Computed values

Q: What does optB86b-vdW give for CaTiN2 in I41/amd?
A: The density of states within about 0.2 eV of the Fermi level is 0.051 states/eV per atom.

Task: estimate the DFT-LDA result for Ga5As2Bi3 in I-4m2 (on the lattice of Ga5As2Sb3).
Answer: density of states within about 0.2 eV of the Fermi level 0.058 states/eV per atom

Q: What does DFT-LDA give for CuTe5 in Cmmm?
A: The density of states within about 0.2 eV of the Fermi level is 0.358 states/eV per atom.

Q: What does vdW-DF3-opt1 give for Ta4TiC5 in R-3m?
A: The density of states within about 0.2 eV of the Fermi level is 0.289 states/eV per atom.

Q: What does MVS give for PdCu8 in I4/mmm (+2.4% [001] uniaxial strain) (remark: doubtful: the k-mesh, or the interpolation on it, may be too coarse)?
A: The density of states within about 0.2 eV of the Fermi level is 0.268 states/eV per atom.

Q: What does WC give for Mn3Ge in Pm-3m (-1.5% [001] uniaxial strain)?
A: The density of states within about 0.2 eV of the Fermi level is 1.123 states/eV per atom, the mean Fermi velocity is 1.870 10⁵ m/s, the spin polarisation near the Fermi level is 62.55 %, the largest spin moment on one atom is 1.647 μB, the magnetocrystalline anisotropy (positive for an easy axis) is 0.036 meV/atom and the magnetocrystalline anisotropy per volume (positive for an easy axis) is 0.496 MJ/m³.
Measurements on Mn3Ge (P63/mmc) find an ordered moment of 2.5 μB (for Mn, roughly, at 100 K, by neutron diffraction, on a powder). Measurements on unstrained Mn3Ge (D0_22, I4/mmm) find a magnetic anisotropy constant of 0.91 MJ/m³ (298 K).

Q: What does r²SCAN give for Ca2SnBiO6 in R3?
A: The density of states within about 0.2 eV of the Fermi level is 0.254 states/eV per atom.

Task: estimate the r²SCAN result for Eu2MnH6 in P-3m1 (remark: doubtful: it relaxed to a cell whose proportions differ from the given one's by over 8%).
Answer: density of states within about 0.2 eV of the Fermi level 0.374 states/eV per atom, spin polarisation near the Fermi level 3.32 % and largest spin moment on one atom 6.587 μB